DFT results

Crystal, Symmetry, Case, Theory, Remark, Calculated widest gap near the Fermi level [eV], Calculated gap between filled and empty levels [eV], lab value
RbCrS2O8, P-3, "H substituting for O (4-fold site), 1 in 24", GGA-PBEsol, -, 1.548, 0.000, -
PtTeSe4, -, "neutral Se vacancy (next to 2 Pt and 1 Te) in a sheet, 36-atom cell", HSEsol, doubtful, 0.583, 0.583, -
BaSr3Ti4O12, "P4/mmm, no. 123", "potassium atom occupying a strontium lattice site (K_Sr) (site 1 of 2), sublattice concentration 1/6", r²SCAN, -, 2.226, 0.000, "Ba0.25Sr0.75TiO3 (alloy, Pm-3m): band gap = 3.4 eV (film, UV-vis spectrophotometry)"
GaAlPAs, P3m1, "neutral As-on-Al antisite, 36-atom cell", GW (G0W0 from r²SCAN), -, 0.944, 0.944, -